Compound; Space group; Case; Functional; Result; experimental value
Cu4TaW3O16; P1, no. 1; -; DFT (r2SCAN); bulk elastic modulus 140 GPa; -
Sr3V2O8; R-3m; -; a learned potential, on slabs that it relaxed and DFT didn't; "weighted surface energy ⟨γ⟩ from the Wulff construction (slabs optimised with an ML potential, not with DFT) 0.80 J m-2; area fraction of the dominant facet family in the Wulff shape (MLIP-relaxed slabs, no DFT relaxation) 48 %; flatness of the equilibrium crystal shape from slabs relaxed with a machine-learning potential rather than DFT 1.09; elongation of the equilibrium crystal shape from slabs relaxed with a machine-learned potential rather than DFT 1; Wulff shape sphericity (MLIP-relaxed slabs, no DFT relaxation) 0.94"; -
Ge3Mo2O12; P21/c, no. 14; (100) surface plane; HSE06, as a correction to r²SCAN+rVV10; "ionisation potential at the HSE06 level 8.85 eV; electron affinity χ calculated with HSE06 6.44 eV"; -
Ga6Te5Se; Cmc21, no. 36; (113) surface plane; r²SCAN+rVV10; γ_surf 0.55 J m-2; -
barium hydride; Fm-3m, no. 225; -; a search for surface states (r²SCAN); "computed intrusion of empty surface bands into the bulk gap 0.00 eV; computed extension of filled surface states into the gap from the valence band edge 0.00 eV; computed combined extension of occupied and unoccupied surface states into the gap 0.00 eV"; -
HfTa2Co2CuInSn2; P3m1; (11-20) surface, no spin; DFT (r2SCAN); WF 4.35 eV; -
BiRh3O6; C2/m; -; DFT (r2SCAN); bulk elastic modulus 133 GPa; -
spinel ZnGa2O4; Fd-3m; -; r²SCAN+rVV10; "conduction-band density of states effective mass 0.27 m_0; hole density-of-states effective mass 13.06 m_0; minimum energy separation to the next conduction band for states near the CBM 3.50 eV; minimum directional electron effective mass 0.27 m_0; effective electron mass mn* in the direction of largest mass 0.27 m_0; splitting between the spin-up and spin-down conduction band minima 0.00 eV"; -
Y6NbO12; R-3, no. 148; -; DFT (r2SCAN); computed band gap Eg 0.00 eV; -
Sc4S4Br; I4/m, no. 87; (110) surface plane; DFT (r2SCAN); ΔE_ads of undissociated H2 at the r²SCAN level -0.24 eV; -
CaY3CuAu3Si4; P-6m2; (10-11) surface; DFT (r2SCAN); γ_surf 1.32 J m-2; -
CaHf2N2; P3m1, no. 156; -; DFT (r2SCAN); V/N 15.2 Å³/atom; -
strontium tantalum oxynitride; Cmcm, no. 63; -; r²SCAN+rVV10; "density ρ 7.59 g/cc; signed distance to the hull of all other phases (positive above) 86 meV per atom; E_coh 6.81 eV atom⁻¹"; -
NbZn2Ga; P4/mmm; -; revTPSS; "density ρ 8.29 g/cc; density of states at the Fermi energy 0.21 per eV per atom"; -
Ba35PdO36; Amm2, no. 38; -; DFT (r2SCAN); V/N 20.4 Å³/atom; -
TiBe3; P63/mmc; -; DFT (r2SCAN); V/N 10.3 Å³/atom; -
Rh2TiSn; I4/mmm, no. 139; -; DFT (PBEsol); net magnetization 0.00 μB/atom; -
YIn2(PO4)3; Imma, no. 74; (100) surface plane; DFT (r2SCAN); ionization potential 8.11 eV; -
Ta2PdB; Cmcm, no. 63; -; DFT (PBEsol); net magnetization 0.00 μB/atom; -
Al4SnSb2Te; P-42m; -; DFT (r2SCAN); bulk elastic modulus 51 GPa; -
Cu3SbSe4; I-42m, no. 121; -; r²SCAN+rVV10; "density ρ 5.85 g/cc; signed distance to the hull of all other phases (positive above) 2 meV per atom; E_coh 3.47 eV atom⁻¹; density of states at the Fermi energy 0.23 per eV per atom"; density = 6 g/cm³ (298 K, pycnometric)
Ba4CuNiTi2O12; Cm, no. 8; compare: mixture; DFT (PBEsol); "V0 (PBEsol) 12.82 Å³/atom; energy of formation ΔEf (GGA-PBEsol) -2.399 eV atom⁻¹; largest atomic magnetic moment calculated with the PBEsol functional 0.36 Bohr magnetons"; -
lanthanum zirconate pyrochlore; -; -; DFT (r2SCAN); formation energy per atom -3.81 eV atom⁻¹; formation enthalpy = -4102 kJ/mol (powder, 298 K, high-temperature oxide melt drop solution calorimetry)
Ra3ZnTe4; Pnma; neutral Zn vacancy, Zn-rich; r²SCAN+rVV10; formation enthalpy 2.03 eV; -